Q: What does r²SCAN give for SnO2 (space group C2/m)?
A: The shear modulus (Hill average) is 56.79 GPa, the Young's modulus (Hill average) is 150.5 GPa, the Poisson's ratio (Hill average) is 0.325, the longitudinal speed of sound in a polycrystal is 5.796 km/s, the transverse speed of sound in a polycrystal is 2.949 km/s and the elastic Debye temperature is 420.9 K.
In experiments on SnO2 (P42/mnm), the shear modulus is 101.7 GPa, the Young's modulus is 263 GPa (298 K), the Poisson's ratio is 0.29 (single crystal, Voigt-Reuss-Hill average of ultrasonic elastic constants), the longitudinal speed of sound is 7.046 km/s (single crystal, Voigt-Reuss-Hill average of ultrasonic elastic constants), the transverse speed of sound is 3.75 km/s (polycrystal, ultrasonic) and the Debye temperature is 570 K.

Q: What does LDA give for v_Pd[0] in PdCoV6 (space group Pm-3) (32 atoms/cell)?
A: The density of states within about 0.4 eV of the Fermi level is 1.282 states/eV per atom.

Task: estimate the r2SCAN-L result for Al_Y[0] in AlInYN3 (space group P21) (36-atom supercell, referenced to the pure elements) (remark: doubtful: it includes the strain energy of another functional's geometry).
Answer: defect formation energy 1.21 eV

Q: What does SCAN+rVV10 give for Ag2YLa (space group P4/mmm)?
A: The calculated band gap is 0.00 eV.

Q: What does GGA-PBEsol give for the (110) surface of Sc2IrCo (space group Fm-3m) (8.9 Å film)?
A: The work function is 4.07 eV.

Task: estimate the r²SCAN result for Se substituting for Si (site 1 of 2) in B3Si (space group Imma) (1 in 16).
Answer: substitution energy 0.40 eV

Q: What does GGA-PBEsol give for Ta3Sc3Cd2Mg (space group Fmm2)?
A: The volume is 19.7 Å³ per atom.

Q: What does r²SCAN give for a neutral Pd vacancy (site 2 of 4) in Cr2Pd9Sb (space group P4/mmm) (24-atom cell, from the pure elements)?
A: The defect formation energy is 1.45 eV.

Q: What does r²SCAN give for an Al5Cu2(110) slab (space group I4/mmm) (9.9 Å thick film)?
A: The mean distance to the nearest neighbour is 2.626 Å, the distance between the film's outermost nuclei is 8.194 Å and the shortest distance between two atoms is 2.464 Å.

Task: estimate the SG4 result for a GaTi3(111) slab (space group Pm-3m) (11.5 Å thick film).
Answer: density of states within about 0.2 eV of the Fermi level 1.456 states/eV per atom

Task: estimate the r²SCAN result for B_i[0] in PdIr3Ca2Ge4 (space group P-4m2) (30-atom supercell, referenced to the pure elements).
Answer: defect formation energy 1.31 eV

Q: What does HSE give for Ba_Sr[0] in Zn2SrBa (space group R3m) (28-atom supercell, referenced to the pure elements) (remark: doubtful: it includes the strain energy of another functional's geometry)?
A: The defect formation energy is 0.02 eV.